crystal, space group, system, functional, result, experimental value
Ir6ZnGa5, Immm, -, r²SCAN, elongation ratio of the Wulff shape 1.01; flatness of the equilibrium crystal habit 1.01; weighted surface energy of the Wulff shape 1.597 J/m^2; formation energy ΔEf for a 5 nm crystallite -0.270 eV/atom; Wadell sphericity of the Wulff polyhedron 0.91, -
palladium copper germanide (Pd₄Cu₅Ge), P1̄, -, r²SCAN, energy of hydrogen adsorption with the regularized-restored SCAN (r²SCAN) functional -0.50 eV; energy of sulfur adsorption with the regularized-restored SCAN (r²SCAN) functional -1.652 eV; r2SCAN-calculated ΔΔE_ads(H − S) 1.15 eV, -
gadolinium copper oxide (GdCuO₂), R3̄m, -, r2SCAN+U, calculated density 6.54 g/cc; decomposition energy (negative if stable) 19 meV per atom, -
double perovskite YSr₂SbO₆(101̄) surface, -, -, r²SCAN, E_surf 1.36 J/m^2, -
TiSnO4, Cmmm, (010) surface, r²SCAN, E_surf 1.03 J/m^2, -
Ba2AgScO4, P4/mmm, -, G0W0 from r2SCAN, computed G₀W₀ quasiparticle band gap 3.38 eV, -
zinc-blende CdS, F4̄3m, -, r2SCANh, volume per atom 25.3 Å^3/atom, volume 24.81 Å³/atom (diffraction)
cadmium zinc tin selenide (Cd₁₂Zn₃SnSe₁₆), I4̄3m, -, r2SCAN+rVV10, formation energy from the elements -0.69 eV/atom, -
rubidium calcium vanadium oxide (RbCaVO₄), P2₁/m, -, r²SCAN, formation energy from the elements -2.82 eV/atom, -
dysprosium bismuth selenide (DyBiSe₃), R3m, (112̄0) surface plane, r2SCAN+rVV10, E_surf 0.79 J/m^2, -
TaMn2Pt9, P4/mmm, -, r²SCAN, calculated density 18.61 g/cc; decomposition energy (negative if stable) 16 meV per atom; atomization energy per atom 6.08 eV/atom; N(EF) 0.71 per eV per atom, -
Hf₄NiGa intermetallic, P4/mcc, "(210) surface plane, without spin polarization", GGA-PBEsol, E_surf 2.14 J/m^2, -